K2AgBiSb2 (space group P-4m2)
functional: RPBE
remark: without LO-TO splitting
highest-frequency Γ mode without LO–TO splitting: 117 1/cm

Ba2NF (space group P-3m1)
functional: r²SCAN
enthalpy of formation: -2.00 eV atom⁻¹

cubic PbTiO3 (space group Pm-3m), relaxed from Pm-3m
functional: PBEsol
enthalpy of formation: -2.39 eV atom⁻¹
experimental value: PbTiO3 (distorted CaTiO3 type, P4mm): formation enthalpy = -286.5 kcal/mol (298 K)

Cd3Hg3Se2Te4 (space group P3m1)
functional: PBEsol+D3(BJ)
remark: doubtful: it includes the strain energy of another functional's geometry
enthalpy of formation: -0.17 eV atom⁻¹

AgNaClBr (space group P3m1)
functional: PET-OMat-S (machine-learned potential)
average volume per atom: 31.2 Å^3/atom

BaTaSbO6 (space group F-43m)
functional: PBEsol
total (electronic + ionic) dielectric constant: 20.2

PbI2, sheet
functional: TPSS
computed minimum direct band gap: 3.007 eV

PdS2 (space group Pbca), +0.8% biaxial strain parallel to (010)
functional: PBE+D3(BJ)
average volume per atom: 18.5 Å^3/atom
experimental value: unstrained PdS2 (Pbca): volume = 18.99 Å³/atom (diffraction)

HfSiC2 (space group P63mc)
functional: PW91
computed minimum direct band gap: 1.089 eV

Ba3Mg2Hf3Sb10 (space group Amm2)
functional: PET-MAD-S 1.6 (machine-learned potential)
average volume per atom: 28.0 Å^3/atom

B2NP (space group P3m1)
functional: r²SCAN
remark: without LO-TO splitting
highest-frequency Γ mode without LO–TO splitting: 970 1/cm

β-Si3N4 (space group P63/m), +2% biaxial strain parallel to (10-10)
functional: PBE
harmonic mean of the directional hole effective masses: 1.015 m₀
average of the two in-plane principal stresses (tension taken as positive): 8.828 GPa

Li4GeO4 (space group Cmcm)
functional: HSE06
computed minimum direct band gap: 6.126 eV

TiNbRuCo (space group P4mm)
functional: r²SCAN
average DOS within approximately ±0.2 eV of the Fermi level: 0.497 states/eV per atom
mean magnitude of the group velocity on the Fermi surface: 3.578 10⁵ m/s
electron spin polarization in an energy window around E_F: 31.28 %
largest local spin magnetic moment μ_spin: 1.621 Bohr magnetons

BaPbZr2O6 (space group P4/mmm)
functional: RPBE
computed minimum direct band gap: 3.574 eV

FeCoNi (space group P3m1), under +2.4% shear between [0001] and [1-100]
functional: PBEsol
average DOS within approximately ±0.2 eV of the Fermi level: 1.226 states/eV per atom
mean magnitude of the group velocity on the Fermi surface: 2.442 10⁵ m/s
electron spin polarization in an energy window around E_F: -70.21 %
largest local spin magnetic moment μ_spin: 2.506 Bohr magnetons

Al2TeSe, ultrathin sheet
functional: LDA
remark: doubtful
electron affinity (EA): 3.88 eV

Pd4Ge2Si3 (space group Amm2)
functional: r²SCAN+rVV10
average DOS within approximately ±0.2 eV of the Fermi level: 0.332 states/eV per atom

WMo2 (space group C2/m)
functional: PBEsol
average DOS within approximately ±0.2 eV of the Fermi level: 0.543 states/eV per atom

HfZrGe2Se8 (space group C222)
functional: PBEsol
longest Zr bond length in the first coordination shell: 2.643 Å

B4NPAs2 (space group Pmm2)
functional: SevenNet-0 (machine-learned potential)
remark: doubtful: it includes the strain energy of another functional's geometry
enthalpy of formation: 0.28 eV atom⁻¹

Cs2Se (space group P63/mmc)
functional: LDA (VWN)
computed energy gap: 1.56 eV

HfZr2TiSi4 (space group Pm), (100)-plane biaxial strain: +2.4%, cell clamped out of plane
functional: MACE-MPA-0 (machine-learned potential)
strain energy E_s: 21.38 meV per atom
average of the two in-plane principal stresses (tension taken as positive): 7.822 GPa

ScAlN2 (space group P4/mmm)
functional: r²SCANh
computed minimum direct band gap: 1.843 eV